PET-OMat-S (machine-learned potential) run on ZrTi6PtSi8 [Pm, #6] finished: average volume per atom = 15.3 A^3/atom
PBEsol run on HfTa3Si4 [Pmmn, #59] finished: electronic DOS in a window of about ±0.4 eV centered on the Fermi energy = 0.424 states/eV per atom
rSCAN run on ordered Ga0.5Al0.5Sb [Cm, #8], under +2.25% shear between [100] and [010] finished: electronic DOS in a window of about ±0.2 eV centered on the Fermi energy = 0.365 states/eV per atom, average band velocity magnitude at EF = 9.661 10⁵ m/s
PBE run on TaNbO5 [Pmm2], +2% biaxial strain in the (001) plane, other dimensions held finished: average nearest-neighbor distance ⟨dNN⟩ = 1.950 Å, minimum first-shell coordination distance d_min of O = 1.886 Å, distance from oxygen to the furthest atom in its first coordination sphere = 2.112 Å
SevenNet-l3i5 (machine-learned potential) run on SnPb3S4 [Cmmm, #65] finished: E_f = -0.51 eV per atom
r²SCAN run on ordered In0.875Al0.125N [Pm, #6], (001)-plane biaxial strain: -0.5% finished: distance from indium to the furthest atom in its first coordination sphere = 2.247 Å, (001) out-of-plane strain = 0.378 %
PBE run on Mg6ZnO7 [R-3m, #166], uniaxial [0001] strain of +0.8% finished: effective mass of electrons = 0.42 m₀
PBE run on ordered Sn0.5Ge1.5Pb [I-4m2, #119] finished: lattice parameter a = 4.497 Å, cell length c = 19.16 Å, density = 6.438 g/cc, average nearest-neighbor distance ⟨dNN⟩ = 2.747 Å, minimum first-shell coordination distance d_min of Pb = 2.776 Å, distance from lead to the furthest atom in its first coordination sphere = 2.780 Å
PBEsol run on aluminum antimonide [Pmmn, #59], (100) plane strained biaxially by +1.6%, remaining dimensions unchanged finished: electronic DOS in a window of about ±0.2 eV centered on the Fermi energy = 0.500 states/eV per atom, average band velocity magnitude at EF = 7.290 10⁵ m/s, strain energy Es = 5.391 meV per atom, average in-plane normal stress (+ tensile, − compressive) = 2.084 GPa
RPBE run on TaPbPCl, sheet finished: calculated bandgap energy = 0.00 eV
PBE+D3(BJ) run on ZnSnO2 [P4mm, #99] (remark: doubtful: the cell is unstable against strain in DFT) finished: B0 = 48 GPa
rev-vdW-DF2 run on SnGeBi2Te5 [R3m, #160], (0001)-plane biaxial strain: -1% finished: average volume per atom = 32.7 A^3/atom
PBEsol run on CuInSn2O6 [Amm2] finished: average volume per atom = 13.5 A^3/atom
r²SCAN run on C40 tantalum digermanide, uniaxial [0001] strain of -0.5% finished: lattice parameter a = 4.977 Å, cell length c = 6.709 Å, density = 11.29 g/cc, average nearest-neighbor distance ⟨dNN⟩ = 2.651 Å, minimum first-shell coordination distance d_min of Ge = 2.644 Å, distance from germanium to the furthest atom in its first coordination sphere = 2.901 Å [experimental value: unstrained TaGe2 (CrSi2 type, P6222): density = 11.392 g/cm³ (X-ray density); unstrained TaGe2 (hexagonal, P6222): a = 4.95, c = 6.74 Å]
PBE run on NiAgSi4 [P4/mmm, #123] finished: electronic DOS in a window of about ±0.2 eV centered on the Fermi energy = 0.368 states/eV per atom
r2SCAN+rVV10 run on h-boron nitride, (0001)-plane biaxial strain: +0.75% finished: average volume per atom = 9.0 A^3/atom [experimental value: unstrained BN (P63/mmc): volume = 9.04 Å³/atom (diffraction)]
GLLB-SC run on BiSbTe3, 2D form, strained +6% along both in-plane axes finished: calculated bandgap energy = 0.77 eV
PBEsol run on SnGeSi2O8 [Imm2, #44], (001)-plane biaxial strain: -2% finished: hole effective mass (harmonic mean over directions) = 1.242 m₀, strain energy Es = 10.11 meV per atom, average in-plane normal stress (+ tensile, − compressive) = -8.558 GPa
optB86b-vdW run on BAlPSb [P3m1, #156] finished: average volume per atom = 19.6 A^3/atom
LDA run on L10 MnNi [P4/mmm, #123] finished: electronic DOS in a window of about ±0.4 eV centered on the Fermi energy = 0.960 states/eV per atom, largest atomic spin magnetic moment = 3.082 μB
LDA run on HfSi2O6 [C222], at 2 GPa finished: average volume per atom = 16.2 A^3/atom
r²SCAN run on MgZnAl4O8 [Cm, #8], (001)-plane biaxial strain: +1.5% finished: lattice parameter a = 17.18 Å, b-axis length = 3.105 Å, cell length c = 5.213 Å, density = 3.915 g/cc, average nearest-neighbor distance ⟨dNN⟩ = 1.893 Å, minimum first-shell coordination distance d_min of Al = 1.762 Å
PBEsol run on W2MoGe3Si3 [Cm, #8], uniaxial [001] strain of +1.5% finished: electronic DOS in a window of about ±0.2 eV centered on the Fermi energy = 0.155 states/eV per atom, strain energy Es = 4.051 meV per atom, axial stress under uniaxial loading (tensile positive) = 6.054 GPa
PBEsol run on Mg6S3Se2Te [Cm] finished: density = 2.888 g/cc, average nearest-neighbor distance ⟨dNN⟩ = 2.494 Å, lattice parameter a = 15.25 Å, b-axis length = 4.181 Å, cell length c = 9.825 Å, cell angle beta (conventional cell) = 104.5 deg